crystal; symmetry; functional; cell volume per atom [A^3/atom]; experiment
Ge; C2/m; PBEsol; 23.8; Ge (Fd-3m): volume = 22.64 Å³/atom (298 K, diffraction)